Computed values

crystal	space group	case	method	remark	result	expt.
yttrium scandium oxide Y$_{3}$ScO$_{6}$	R3	-	HSE06	-	computed band gap 6.21 eV	-
LuMnSi	Pnma	-	PBE	-	a 6.792 Å; cell parameter along the b axis 4.027 Å; c 7.622 Å	a = 6.825, b = 3.97, c = 7.84 Å (polycrystal, 295 K, powder X-ray diffraction, on the paper's own axes)
barium yttrium manganese oxide BaYMn$_{2}$O$_{5}$	P4/mmm	magnetic moments reversed on every other (001) plane	PBEsol	-	total magnetic moment per atom 0.00 μB/atom	BaYMn2O5 (P4/nmm): saturation moment per atom 0.1056 μB (powder, magnetization)
sodium titanium arsenide NaTiAs	P4/nmm	-	r2SCAN	-	V/N 21.0 Å³/atom	-
tungsten niobium carbide WNb$_{2}$C$_{3}$	P$\bar{3}$m1	under biaxial strain of -2% in the (0001) plane	PBEsol	-	mean density of states in a window of roughly ±0.2 eV centred on E$_{F}$ 0.408 states/eV per atom	-
Ni$_{2}$PAs	P$\bar{6}$m2	under biaxial strain of +1% in the (0001) plane	PBEsol	without LO-TO splitting	highest phonon wavenumber at q = 0 (without LO–TO splitting) 321 cm^-1	-
1T-TiSe$_{2}$	-	at 1 GPa	vdW-DF-C09	-	V/N 20.5 Å³/atom	TiSe2 (P-3m1) at ambient pressure: volume 21.80 Å³/atom (diffraction)
indium aluminum phosphide In$_{5}$AlP$_{6}$	Cm	-	SevenNet-0 (machine-learned potential)	-	G$_{VRH}$ 29.16 GPa; E$_{Hill}$ 75.18 GPa; Hill-averaged Poisson ratio 0.289; Vickers hardness (empirical model) 4.403 GPa; longitudinal acoustic velocity (polycrystalline average) 4.787 km s⁻¹; transverse wave speed c$_{T}$ in a polycrystalline solid 2.608 km s⁻¹	-
CdSn3S2Se2	R-3m	+0.5% biaxial strain in the (0001) plane	LDA	-	lattice strain Δd/d$_{0}$ of the (0001) planes -0.594 %	-
zinc vanadium chromium oxide Zn$_{2}$V$_{2}$CrO$_{8}$	Cmce	-	PBE+U	-	V/N 11.6 Å³/atom	-
InGaPAs	R3m	under biaxial strain of -2.4% in the (0001) plane	PET-MAD-S 1.6 (machine-learned potential)	-	lowest Γ-point phonon frequency excluding acoustic modes (imaginary reported as negative) 57.40 cm^-1	-
tungsten iridium oxide WIrO$_{4}$	Cmmm	[010] axis strained uniaxially by -2.4%	LDA	-	longest Ir–X distance (X = first-shell neighbor) 2.001 Å; average strain perpendicular to the loading direction 0.574 %	-
Mn2AlTaO6	Fm-3m	-	PBEsol	not the ground state	total magnetic moment per atom 1.00 μB/atom	-
o-HfO$_{2}$	Pca2$_{1}$	under biaxial strain of +2.4% in the (010) plane	WC	-	V/N 11.3 Å³/atom	unstrained HfO2 (P21/c): volume 11.53 Å³/atom (diffraction)
α-LiAlO$_{2}$	-	under biaxial strain of -1.2% in the (0001) plane	SevenNet-l3i5 (machine-learned potential)	-	strain energy per atom 3.481 meV per atom; mean in-plane stress σ$_{∥}$ (positive = tensile) -5.751 GPa	-
cubic GeTiO$_{3}$	-	at 3 GPa	MACE-MPA-0 (machine-learned potential)	-	bulk modulus K 171 GPa	-
BiSbSeTe$_{2}$	-	atomically thin sheet	GLLB-SC	-	computed minimum direct band gap 1.861 eV	-
β-brass (CuZn)	-	-3.6% biaxial (110) strain at constant perpendicular cell length	r2SCAN	-	mean density of states in a window of roughly ±0.2 eV centred on E$_{F}$ 0.224 states/eV per atom; average v$_{F}$ 13.71 10⁵ m/s; strain energy per atom 35.95 meV per atom; mean in-plane stress σ$_{∥}$ (positive = tensile) -14.43 GPa	-
cesium silver indium hydride Cs$_{4}$AgInH$_{8}$	Cmmm	-	PET-OMAD-S (machine-learned potential)	-	ΔE$_{f}$ -0.03 eV per atom	-
hafnium titanium silicide HfTi$_{3}$Si$_{4}$	Pmmm	-	PET-OMAD-S (machine-learned potential)	-	V/N 14.9 Å³/atom	-
SnGe$_{3}$Se$_{4}$	Pm	[100] axis strained uniaxially by -1%	LDA	-	V/N 22.7 Å³/atom	-
BaMnWHfO6	F-43m	-	PBEsol	-	density 8.719 g/cm^3; mean nearest-neighbor separation 2.122 Å; a 7.914 Å; average of the 12 shortest interatomic distances from the Hf site 2.798 Å	-
SrPbTi2O6	P4/mmm	-	SevenNet-l3i5 (machine-learned potential)	-	ΔE$_{f}$ -2.72 eV per atom	-
La-Ag-Al compound LaAg$_{2}$Al$_{3}$	P6/mmm	-	MACE-MPA-0 (machine-learned potential)	-	G$_{VRH}$ 43.68 GPa; E$_{Hill}$ 111.7 GPa; stiffness matrix element C11 127.8 GPa; stiffness matrix element C12 54.32 GPa; stiffness matrix element C13 57.27 GPa; stiffness matrix element C33 169.9 GPa	-
Mo$_{4}$SSe$_{7}$	Pm	-	rev-vdW-DF2	doubtful	conduction-band effective mass 0.62 m_e	-
tantalum tungsten carbide TaWC$_{2}$	R$\bar{3}$m	[1$\bar{1}$00] axis strained uniaxially by +1.6%	SCAN	-	mean density of states in a window of roughly ±0.2 eV centred on E$_{F}$ 0.363 states/eV per atom; average v$_{F}$ 7.507 10⁵ m/s	-
cesium silver gallium chloride Cs$_{2}$AgGaCl$_{6}$	P$\bar{3}$m1	[0001] axis strained uniaxially by +1.6%	HSE06@PBE	-	computed minimum direct band gap 3.912 eV	-
sodium chromium selenide NaCrSe$_{2}$	R$\bar{3}$m	[1$\bar{1}$00] axis strained uniaxially by +1.5%	LDA	doubtful	harmonic average of the effective mass of holes over crystal directions 2.808 m_e	-
tetradymite-type Sb$_{2}$SeTe$_{2}$	-	under biaxial strain of +0.8% in the (0001) plane	PET-OMAD-S+D3(BJ) (machine-learned potential)	-	V/N 28.1 Å³/atom	unstrained Sb2SeTe2 (R-3m): volume 30.32 Å³/atom (302 K, diffraction)
Mn-Fe-Pd compound Mn$_{2}$FePd$_{9}$	P4/mmm	-	r2SCAN+rVV10	-	computed band gap 0.00 eV	-
Ga$_{3}$P$_{2}$N	-	atomically thin sheet	PBEsol	-	harmonic average of the effective mass of holes over crystal directions 0.648 m_e	-
α-SnS	Pnma	+1% uniaxial deformation along [001], cell otherwise fixed	rev-vdW-DF2	-	mean nearest-neighbor separation 2.651 Å; distance from sulfur to the closest atom in its first coordination shell 2.651 Å; longest S–X distance (X = first-shell neighbor) 2.693 Å	-